Calculated properties

In the lab, bulk Rb2TeBr6 (Fm-3m) shows an optical gap of 2.07 eV (powder, UV-visible absorption edge). When the (1 0 1) face of rubidium hexabromotellurate(IV) (I4/m, #87) (12.4 Å thick film) is calculated with HSEsol, the calculated band gap is 2.9 eV.

When the (10-10) face of Nb10Ge7 (P-31m, #162) (13.4 Å thick film) is calculated with GGA-PBEsol, the calculated band gap is 0.0 eV.

Measurements on bulk HfN (Fm-3m) find a band gap of 0 eV (a metal, no gap). When the (10-10) face of hafnium(III) nitride (P6_3/mmc, #194) (13.5 Å thick film) is calculated with HSE, the calculated band gap is 0.0 eV.

In experiments on Cu2GeS3 (Cc), the band gap is 1.59 eV (exciton photoluminescence). We ran HSE on copper germanium sulphide (Cmc2_1, #36) and found that its calculated band gap is 1.6 eV.

We ran HSEsol on a (11-20) film of Sc2InS (ca. 9 Å thick, in the ordered crystal's own setting, outermost S sites occupied by O) and found that its calculated band gap is 0.0 eV.

We ran GGA-PBEsol on a (110) film of TaPd2Zn (about 8 Å thick, with Co for the outermost Pd) and found that its calculated band gap is 0.0 eV.

We ran r2SCAN+D3(BJ) on a sheet of RhBr3 (C2/m) (2 layers) and found that its calculated band gap is 1.6 eV.

We ran LDA on the (10-10) face of ScTiIr (P-62m, #189) (9.4 Å thick film) and found that its calculated band gap is 0.0 eV.